DFT results

Sc₂O₂ClBr [Pmm2] by LDA -> mean atomic volume 18.3 Å³ per atom
Y₂Sc₂Se₃S [Pm] by PET-OMat-S (machine-learned potential) -> mean atomic volume 21.7 Å³ per atom
Sc₆Sb₂PS₃ [C2/m] by PBEsol -> mean atomic volume 19.6 Å³ per atom
BaMgBiH [P4/nmm] by PBEsol -> mean atomic volume 25.3 Å³ per atom
RhPS [P2₁3] by r2SCAN -> mean atomic volume 15.1 Å³ per atom
ZrVBr₆ [P-31m], at 1.5 GPa by HSE06+D3(BJ) -> mean atomic volume 26.8 Å³ per atom
Ga₅N₂As₃ [Imm2] by HSE06 -> mean atomic volume 17.6 Å³ per atom
YCo2NiB [P4/mmm] by PBEsol -> mean atomic volume 12.0 Å³ per atom
ZrNbAl [I4/mmm] by PET-MAD-S 1.6 (machine-learned potential) -> mean atomic volume 19.8 Å³ per atom
TeAsI [P6₃mc] by r2SCAN+D3(BJ) -> mean atomic volume 32.0 Å³ per atom
Nb2Pt [I4/mcm], at 12 GPa by HSE06 -> mean atomic volume 16.7 Å³ per atom
HfCo2Ga [Fm-3m], -1% uniaxial strain along [111] by r2SCAN -> mean atomic volume 13.3 Å³ per atom
ScNiAl [P63/mmc] by PET-OMat-S (machine-learned potential) -> mean atomic volume 16.0 Å³ per atom
SrGaAlS4 [P4/nbm] by PBEsol+D3 -> mean atomic volume 22.4 Å³ per atom
Cu2PbS2Se [Imm2] by PET-MAD-S 1.6 (machine-learned potential) -> mean atomic volume 22.1 Å³ per atom
PbSiO3 [Pm-3m], -3% biaxial strain in the (001) plane by PBEsol -> mean atomic volume 9.9 Å³ per atom [experiment: unstrained PbSiO3 (P2/c): volume 14.79 Å³/atom (diffraction)]
HfTiMnPt [P4mm] by r2SCAN -> mean atomic volume 15.6 Å³ per atom
Cd₂Ge₂AsP₂Sb [C2] by r2SCAN -> mean atomic volume 25.2 Å³ per atom
MgVGe [P4/nmm] by HSE06 -> mean atomic volume 16.5 Å³ per atom
Ta₃Ru [Cmcm] by r2SCAN -> mean atomic volume 16.7 Å³ per atom
In₂Al₄P₃As₃ [P3m1] by PET-OMAD-S (machine-learned potential) -> mean atomic volume 23.3 Å³ per atom
ZrIn2Ga [P4/mmm] by r2SCAN -> mean atomic volume 20.7 Å³ per atom
OsGa₃ [P4₂/mnm] by r2SCAN -> mean atomic volume 17.8 Å³ per atom
Sr₂TiAlO₆ [Fm-3m] by MACE-MPA-0 (machine-learned potential) -> mean atomic volume 11.8 Å³ per atom
MgZn5S3Se3 [P3m1] by PET-MAD-S 1.6+D3(BJ) (machine-learned potential) -> mean atomic volume 21.3 Å³ per atom
NiCoGe₂Si₂ [R3m] by r2SCAN+rVV10 -> mean atomic volume 13.7 Å³ per atom
MoSnS₂Se₂ [P-6m2] by LDA (remark: doubtful: it relaxed to a cell whose proportions differ from the given one's by over 8%) -> mean atomic volume 20.2 Å³ per atom
MgCdVO₄ [Cm] by PBEsol -> mean atomic volume 12.2 Å³ per atom
SrGa₄O₇ [C2/c] by MACE-MPA-0+D3(BJ) (machine-learned potential) -> mean atomic volume 14.5 Å³ per atom [experiment: volume 14.11 Å³/atom (diffraction)]
ZrSnSe4 [P2/m] by vdW-DF-cx -> mean atomic volume 26.5 Å³ per atom
CoNiGe4 [R-3m] by MACE-MPA-0 (machine-learned potential) -> mean atomic volume 15.5 Å³ per atom
Y₃Ge₂ [R-3m] by optB88-vdW -> mean atomic volume 29.0 Å³ per atom